compound  symmetry  system  method  result  measured
CuCo2Hf  P4/mmm  -  TPSS  net magnetic moment 0.19 μB per atom  -
chalcopyrite CuInS2  I-42d  -3% biaxial strain in the (100) plane, other dimensions held  B3LYP  theoretical band gap 1.56 eV  unstrained CuInS2 (chalcopyrite, I-42d): band gap = 1.53 eV (300 K)
1T-SiTe2  P-3m1  -1% uniaxial strain along [11-20]  BEEF-vdW  volume 29.3 Å³ per atom  -
Ga2Te5  I4/m  +1.2% biaxial strain in the (001) plane  hybrid DFT (HSE06)  theoretical smallest direct gap 1.775 eV  Ga2Te5 (I4/m): smallest direct gap = 1.36 eV (film, optical absorption corrected for scattering)